Calculated properties

1. CdNa<sub>6</sub>Br<sub>8</sub> in Fm-3m, #225, keeping the Na<sub>6</sub>CdCl<sub>8</sub> lattice: GGA-PBEsol mean distance to the nearest neighbour 2.780 Å, mean distance from the Br site to its first shell of neighbours 2.794 Å
2. tetragonal In₂GaAlN₄ in I4̄: GGA-PBEsol lowest optical phonon at the zone centre (negative if imaginary) 142.0 cm⁻¹
3. TiGeSi in C2/c, #15: GGA-PBEsol shortest distance from Si to its first shell of neighbours 2.557 Å, longest distance from Si to its first shell of neighbours 2.825 Å
4. Tl3AsS3 in R3m, at 1.5 GPa: GGA-PBE mean electron mass 0.37 m_e
5. delta-molybdenum monocarbide: GGA-PBE elastic constant C44 119.2 GPa, Poisson's ratio (Hill average) 0.294, longitudinal speed of sound in a polycrystal 7.979 km/s, transverse speed of sound in a polycrystal 4.308 km/s, elastic Debye temperature 655.3 K; vs measured: MoC (hexagonal): Poisson's ratio 0.204; MoC (phase not stated): Debye temperature 620 K
6. CdSnSeTe in P4mm, #99: GGA-PBE energy of formation -0.4 eV/atom
7. GaInN<sub>2</sub> in P-4m2, #115, sheared by +3.6% between the [110] and [001] axes: GW (G₀W₀@PBE) computed smallest direct gap 0.854 eV; vs measured: In0.5Ga0.5N (alloy, wurtzite, P63mc): band gap 1.75 eV (film, 295 K, optical absorption)
8. InS, sheet, -0.5% biaxial strain in its plane: PW91 electron affinity 3.7 eV
9. Ti<sub>2</sub>ZrBa<sub>3</sub>O<sub>9</sub> in Cmmm, #65, uniaxial strain ∥ [100]: -0.8%: rigid-ion Morse (force field) volume 13 Å³/atom
10. K2NiF4-type ZrBa<sub>2</sub>O<sub>4</sub>: GGA-PBE lattice constant a 4.229 Å, lattice constant c 13.62 Å, density 5.861 g/cm³, mean distance to the nearest neighbour 2.280 Å; vs measured: a = 4.205, c = 13.587 Å (diffraction)
11. PbGeO<sub>2</sub> in P4/nmm, #129: LDA (remark: without LO-TO splitting) top optical phonon 517 cm-1
12. β-gallium(III) oxide in C2/m, #12, (001) in-plane biaxial strain of +3%: PBE+D3(BJ) volume 11 Å³/atom; vs measured: unstrained Ga2O3 (C2/m): volume 10.44 Å³/atom (273 K, diffraction)
13. Ru7Pt3 in Amm2, +2.4% uniaxial strain along [001], other dimensions held: GGA-PBEsol computed band gap 0.0 eV
14. MoGeSi in Pnma, #62, (001) in-plane biaxial strain of +2.4%: GGA-PBE density of states within about 0.4 eV of the Fermi level 0.119 states/eV per atom
15. PtTiSe<sub>2</sub>Te<sub>2</sub> in Pm, #6: PBE+D3(BJ) volume 23 Å³/atom
16. Sr<sub>8</sub>K<sub>2</sub>Si<sub>3</sub>S<sub>5</sub> in Fmm2, #42, at a pressure of 1.5 GPa: r²SCAN longest distance from Sr to its first shell of neighbours 3.138 Å, change in volume -5.476 %
17. AgCuSn8 in C222: PET-MAD-S 1.6 (machine-learned potential) lowest optical phonon at the zone centre (negative if imaginary) 27.10 cm⁻¹
18. SnGeO<sub>2</sub>S<sub>2</sub> in Cmmm, #65, at a pressure of 12 GPa: r²SCAN+rVV10 (remark: doubtful) density of states within about 0.2 eV of the Fermi level 0.041 states/eV per atom
19. MgSnO2 in Pmm2, Pmm2 order with 67% unlike pairs: r²SCAN+D3(BJ) volume 17 Å³/atom
20. SnGeSSe<sub>3</sub> in P3m1, #156, uniaxial strain ∥ [1-100]: +1%: HSE06 computed band gap 0.6 eV
21. Cu<sub>5</sub>Pt<sub>3</sub> in P2/m, #10: SevenNet-0 (machine-learned potential) bulk modulus 183 GPa
22. Sn5S8Se2 in P3m1: LDA energy of formation -0.5 eV/atom
23. ZnHgS<sub>2</sub> in P3m1, #156: PET-MAD-S 1.6 (machine-learned potential) lowest optical phonon at the zone centre (negative if imaginary) 37.71 cm⁻¹
24. Mo<sub>2</sub>WHfN<sub>4</sub> in P2/m, #10: SevenNet-l3i5 (machine-learned potential) energy of formation -0.6 eV/atom
25. InSc<sub>2</sub>N<sub>3</sub> in Immm, #71: GGA-PBEsol shear modulus (Hill average) 127.5 GPa, Young's modulus (Hill average) 315.4 GPa, Poisson's ratio (Hill average) 0.237, longitudinal speed of sound in a polycrystal 7.950 km/s, transverse speed of sound in a polycrystal 4.667 km/s
26. Ni<sub>2</sub>MgO<sub>3</sub> in P-3m1, #164, (0001) in-plane biaxial strain of -3%: rigid-ion Morse (force field) lowest optical phonon at the zone centre (negative if imaginary) 160.3 cm⁻¹
27. AlGa3O6 in Cm: GGA-PBE energy of formation -2.1 eV/atom
28. HfZrO<sub>4</sub> (HZO) in P-4m2, #115: WC computed band gap 4.2 eV
29. In<sub>5</sub>PAs<sub>4</sub> in R3m, #160, sheared by +1.12% between the [11-20] and [1-100] axes: GGA-PBEsol energy relative to the unstrained cell 0.301 meV/atom, shear stress 0.328 GPa
30. MnNiS2 in R-3m: GGA-PBE (remark: doubtful) net moment 0.8 μB/atom
31. SnGe in R-3m: GGA-PBEsol density of states within about 0.2 eV of the Fermi level 0.181 states/eV per atom, mean Fermi velocity 5.179 10⁵ m/s
32. Pb2TiMoO6 in Fm-3m: r²SCAN density of states within about 0.2 eV of the Fermi level 0.288 states/eV per atom, spin polarisation near the Fermi level 76.87 %